First-principles data

Task: estimate the r2SCAN meta-GGA result for calcium silver germanide (CaAgGe2) [Pnma, no. 62].
Answer: total magnetic moment per atom 0.00 μB per atom

Task: estimate the r2SCAN meta-GGA result for BaGeTeO6 [P-6c2, no. 188].
Answer: frequency of the highest optical mode at q = 0 neglecting LO–TO splitting 734 cm-1, phonon frequency ω of the strongest Raman-active mode with 120 < ω < 400 cm⁻¹ 216 cm-1, Raman scattering efficiency of the strongest peak in the 120–400 cm⁻¹ range 16.5 10⁻⁹ per cm and steradian, area of the most intense Raman band in the 120–400 cm⁻¹ range as a percentage of the full-spectrum area 5 % and total Raman scattering efficiency in the 120–400 cm⁻¹ range (excluding LO modes) 37.5 10⁻⁹ per cm and steradian

Q: What does r2SCAN meta-GGA give for the (20-21) facet of intermetallic Ba4Zn3Ga5 [P-6m2, no. 187]?
A: The surface energy σ is 0.61 J/m^2.

Q: What does r2SCAN meta-GGA give for hafnium zirconium carbide (HfZr4C5) [I4/mmm, no. 139]?
A: The total magnetic moment per atom is 0.00 μB per atom.

Task: estimate the HSE06 hybrid DFT result for copper gallium tin selenide (CuGaSnSe4) [I-4, no. 82].
Answer: ΔH_f -0.53 eV atom⁻¹

Task: estimate the r²SCAN+rVV10 result for silver bismuth telluride (AgBi4Te7) [P-3m1, no. 164] (remark: without scattering by electrons; metallic, and in good metals electrons carry most of the heat; the lattice part leaves out scattering by electrons, so may be too high).
Answer: average LTC at 300 K excluding isotope scattering, from r2SCAN Boltzmann transport calculations 0.96 W/(m·K) and LTC in the direction of easiest heat flow at 300 K from the phonon Boltzmann equation at the r2SCAN level 1.25 W/(m·K)

Q: What does r²SCAN+U give for Ni2CrO2(BO3) [Pbam]?
A: The B_0 is 199 GPa.

Task: estimate the Boltzmann equation in r²SCAN+rVV10 result for calcium bismuth selenide (CaBi2Se4) [R-3m, no. 166].
Answer: fraction of the phonon thermal conductivity carried by interband tunneling at 300 K (r2SCAN BTE) 5.99 %, maximum-to-minimum directional phonon thermal conductivity ratio at 300 K from vdW-corrected r²SCAN 3.44, vdW-corrected r2SCAN phonon thermal conductivity κ_ph in the direction of poorest heat conduction at 300 K 0.92 W/(m·K), mean phonon Γ/ω (r2SCAN+vdW, 300 K) 2.3 % and direction-averaged lattice contribution to the thermal conductivity at 300 K from Boltzmann transport theory at the r2SCAN level 2.41 W/(m·K)

Task: estimate the HSE06 hybrid DFT result for cadmium aluminum bismuth telluride (CdAlBiTe) [R3m, no. 160].
Answer: lattice contribution to the a-axis thermal conductivity at 300 K (HSE06 + BTE) 7.65 W/(m·K), BTE-calculated LTC along the b axis at 300 K using HSE06 7.65 W/(m·K), lattice thermal conductivity along the c axis at 300 K (BTE, HSE06) 6.62 W/(m·K), phonon mean-free-path at a normalised accumulated thermal conductivity of 0.5 at 300 K (Peierls–Boltzmann equation, HSE06) 105.3 nm, average lattice thermal conductivity without isotope scattering at 300 K from the Boltzmann transport equation using HSE06 7.40 W/(m·K) and 4ph share of the total scattering rate of heat-carrying phonons at 300 K (HSE06 phonon BTE) 20.9 %

Q: What does DFT (PBEsol) give for TiP-type ZrAs [P63/mmc]?
A: The ρ(300 K) for 8 nm × 8 nm wire is 53.1 μΩ cm.

Q: What does HSE06 hybrid DFT give for CaNi3(CO3)4 [R32]?
A: The phonon mean-free-path at a normalised accumulated thermal conductivity of 0.5 at 300 K (Peierls–Boltzmann equation, HSE06) is 13.0 nm and the 4ph share of the total scattering rate of heat-carrying phonons at 300 K (HSE06 phonon BTE) is 30.0 %.

Q: What does HSE06 hybrid DFT give for sodium rhenium bromide (Na2ReBr6) [P21/c, no. 14] (carriers: electrons) (remark: without spin-orbit coupling)?
A: The m_e* (HSE06, lightest direction) is 2.04 mₑ, the assured DOS mass m_d* for electrons from HSE06 is 3.48 mₑ, the N_v*K* (electrons, HSE06) is 1.5, the assured Fermi surface complexity factor for electrons from HSE06 is 0.7, the smallest HSE06-calculated vertical energy difference between the electron band and the next band near the CB edge is 0.05 eV and the minimum vertical separation between the two lowest conduction bands near the CBM (HSE06, up to 5 eV) is 0.05 eV.

Q: What does r²SCAN's bands fitted to HSE06's (with spin-orbit coupling) give for AlSiTe [R-3m, no. 166]?
A: The E_CBM − E_VBM of the bands used (HSE06+SOC) is 1.44 eV.

Task: estimate the r2SCAN meta-GGA result for the (010) facet of intermetallic SrPd2Sn2 [P21/m, no. 11].
Answer: work function 3.90 eV

Task: estimate the AMSET without the carriers' screening of phonons (r²SCAN's bands fitted to HSE06's, with spin-orbit coupling) result for Cd4Se3S [Pmn21].
Answer: POP share of the total electron scattering rate at 300 K (pure crystal) 94 %, thermoelectric power factor (PF) anisotropy ratio, best/worst axis, with electron doping optimised for the best axis (AMSET, T = 300 K) 1.1, peak n-type thermoelectric power factor S²σ at 300 K along the most favorable axis, from AMSET 2.6 μW/(cm K²), electrical conductivity at an electron concentration of 10¹⁹ cm⁻³ and 300 K (AMSET) 296 S/cm and AMSET-calculated mobility at 300 K for an electron concentration of 10¹⁹ cm⁻³ 185 cm2/V·s

Task: estimate the derived from AMSET without the carriers' screening of phonons (r²SCAN's bands fitted to HSE06's, with spin-orbit coupling), and from the phonons' Boltzmann equation (r²SCAN) result for orthorhombic LaInO3.
Answer: dimensionless figure of merit at 900 K, optimised over electron concentration, with the phonon thermal conductivity scaled from 300 K 0.1247

Task: estimate the r2SCAN meta-GGA result for yttrium iron silicide (YFeSi) [P4/nmm, no. 129].
Answer: max. atomic moment 2.76 μ_B, μ_0M 0.63 T, abs(P(E_F)) 20 % and energetic preference for ferromagnetism over the lowest-lying alternative ordering 7 meV per magnetic atom

Task: estimate the r²SCAN, from the optical spectrum result for La5Te7 [C2/m].
Answer: Drude plasma frequency 1.57 eV

Measurements on Sr2MnGe2O7 (P-421m) find an ordered moment of 3.99 μB (for Mn, 2.5 K, neutron powder diffraction).
Task: estimate the r²SCAN+U result for Sr2MnGe2O7 [P-421m].
Answer: max. atomic moment 4.04 μ_B, μ_0M 0.00 T and energetic preference for ferromagnetism over the lowest-lying alternative ordering -2 meV per magnetic atom

Q: What does Boltzmann equation in r²SCAN+U give for NaCrGe2O6 [C2/c]?
A: The κ_C/(κ_P + κ_C) at T = 300 K (r2SCAN+U phonon BTE) is 12.16 % and the average phonon linewidth-to-frequency ratio at 300 K from the Boltzmann transport equation with r2SCAN+U is 2.33 %.

Task: estimate the r2SCAN meta-GGA result for magnesium beryllium telluride (MgBeTe2) [I-42d, no. 122].
Answer: crystal density 4.31 g/cm3, energy above the lowest-energy combination of other phases 38 meV/atom and E_coh 3.24 eV atom⁻¹

Task: estimate the r2SCAN meta-GGA result for the (110) surface of FeCo3Al2 [P4/mmm].
Answer: work function 4.91 eV

Q: What does r2SCAN meta-GGA give for the (10-14) surface of Sc3ZrO [R3m]?
A: The surface energy σ is 1.36 J/m^2.

Q: What does HSE06 hybrid DFT give for layered LiNbO2?
A: The computed lowest direct bandgap is 2.44 eV, the crystal density is 5.81 g/cm3 and the energy above the lowest-energy combination of other phases is -118 meV/atom.